Calculated properties

## Zr<sub>2</sub>N<sub>2</sub>O [P2<sub>1</sub>/m, No. 11], +1.5% isotropic strain within the (001) plane
PBE0@PBE results
calculated smallest valence-to-conduction band gap at the same k-point: 3.350 eV

## indium gallium aluminum phosphide InGaAlP<sub>3</sub> [Imm2, No. 44]
GFN1-xTB (tight binding) results
G<sub>Hill</sub>: 33.39 GPa
Hill-averaged Young's modulus: 86.73 GPa
isotropic Poisson ratio (VRH): 0.299
calculated Vickers hardness (empirical relation): 5.041 GPa
speed of sound (longitudinal, polycrystalline): 5.654 km s⁻¹
polycrystalline shear wave velocity: 3.028 km s⁻¹

## ordered Hf<sub>0.5</sub>Zr<sub>0.25</sub>Ti<sub>0.25</sub>N [P2/m, No. 10], -1% isotropic strain within the (001) plane
optB88-vdW results
calculated E<sub>gap</sub>: 0.00 eV

## Mg<sub>2</sub>Hg<sub>2</sub>OF<sub>6</sub> [Pmmn, No. 59]
DFT-r2SCAN results
remark: doubtful: it includes the strain energy of another functional's geometry
ΔH<sub>f</sub>: -2.52 eV per atom

## beta-PtO<sub>2</sub>
DFT (LDA) results
remark: doubtful: it includes the strain energy of another functional's geometry
ΔH<sub>f</sub>: -0.85 eV per atom
experiment: PtO2 (phase not stated): formation enthalpy -133.98 kJ/mol (298 K)

## MoReS4 [P-6m2], at 4 GPa
optB88-vdW results
calculated E<sub>gap</sub>: 0.00 eV

## tungsten molybdenum nitride W<sub>2</sub>Mo<sub>5</sub>N<sub>7</sub> [P-6m2, No. 187]
DFT-r2SCAN results
lattice parameter a: 2.865 Å
lattice constant c: 20.03 Å
density ρ: 11.03 g/cm³
⟨d<sub>NN</sub>⟩: 2.173 Å

## In2ScAlN4 [Pm]
DFT-PBEsol results
remark: doubtful
ε<sub>s</sub>: 12.1

## SnSi3 [Pmma]
DFT (LDA) results
calculated E<sub>gap</sub>: 0.00 eV

## CsCl-type RuSi [Pm-3m], +3% biaxial strain in the (110) plane, other dimensions held
PET-MAD-S 1.6 (machine-learned potential) results
remark: without LO-TO splitting
highest-frequency Γ mode without LO–TO splitting: 226 cm-1

## yttrium scandium nitride YSc<sub>4</sub>N<sub>5</sub> [Immm, No. 71], -1.5% isotropic strain within the (001) plane
DFT-PBE results
lattice parameter a: 3.194 Å
unit cell dimension b: 4.542 Å
lattice constant c: 16.37 Å
density ρ: 4.736 g/cm³
⟨d<sub>NN</sub>⟩: 2.240 Å
d<sub>min</sub>(N–first shell): 2.226 Å

## GaVCSn [P3m1]
DFT-PBE results
N(E) within ~0.2 eV of E<sub>F</sub>: 0.598 states/eV per atom
mean Fermi speed: 2.696 10⁵ m/s
spin polarization near the Fermi level: 19.13 %
largest on-site spin moment: 0.297 Bohr magnetons

## WNbO4 [Cmmm], +4.5% biaxial strain in the (001) plane
PET-MAD-S 1.6 (machine-learned potential) results
atomic volume: 12.1 Å3/atom

## ordered Mg<sub>0.25</sub>Cd<sub>0.25</sub>Zn<sub>0.5</sub>O [Amm2, No. 38]
vdW-DF-cx results
calculated smallest valence-to-conduction band gap at the same k-point: 0.791 eV

## 8H-ZnS
Stillinger-Weber (force field) results
atomic volume: 19.7 Å3/atom
experiment: volume 19.71 Å³/atom (8-layer polytype, diffraction)

## MgCd2ZnS4 [P3m1], -2.4% uniaxial strain along [11-20]
DFT-PBEsol results
lattice parameter a: 4.009 Å
lattice constant c: 13.23 Å
density ρ: 4.066 g/cm³
⟨d<sub>NN</sub>⟩: 2.413 Å
d<sub>min</sub>(Mg–first shell): 2.432 Å
distance from Mg to its farthest first-shell neighbor: 2.440 Å

## Ru-Ni-Zn compound Ru<sub>2</sub>Ni<sub>3</sub>Zn [P4/mmm, No. 123]
DFT-PBEsol results
atomic volume: 11.8 Å3/atom

## β-Si<sub>3</sub>N<sub>4</sub>, +3.6% isotropic strain within the (0001) plane
SevenNet-l3i5 (machine-learned potential) results
atomic volume: 11.3 Å3/atom
experiment: unstrained Si3N4 (P63/m): volume 10.40 Å³/atom (295 K, diffraction)

## ordered CdS<sub>0.5</sub>Se<sub>0.5</sub> [P-4m2, No. 115], +4.5% equibiaxial strain in (001), other strain components zero
DFT-PBEsol results
⟨d<sub>NN</sub>⟩: 2.640 Å
d<sub>min</sub>(S–first shell): 2.620 Å
distance from S to its farthest first-shell neighbor: 2.620 Å

## scandium bismuth aluminum oxide ScBi<sub>2</sub>AlO<sub>6</sub> [R3, No. 146]
DFT-PBEsol results
conduction-band effective mass: 0.57 m₀

## BaGeO<sub>3</sub> [R32, No. 155], cell parameters taken from PbGeO<sub>3</sub>
HSE06@PBE results
calculated smallest valence-to-conduction band gap at the same k-point: 2.990 eV

## ordered Mo<sub>0.5</sub>W<sub>0.5</sub>Co<sub>3</sub> [P-6m2, No. 187]
DFT-PBEsol results
N(E) within ~0.2 eV of E<sub>F</sub>: 0.751 states/eV per atom
spin polarization near the Fermi level: -8.93 %
largest on-site spin moment: 0.329 Bohr magnetons

## TiNi2Al [Fm-3m]
DFT-PBEsol results
atomic volume: 12.4 Å3/atom

## scandium bismuth cobalt oxide Sc<sub>2</sub>BiCoO<sub>6</sub> [Cc, No. 9]
PBE+U results
lattice parameter a: 9.749 Å
unit cell dimension b: 5.927 Å
lattice constant c: 9.769 Å
β (conventional cell): 111.9 °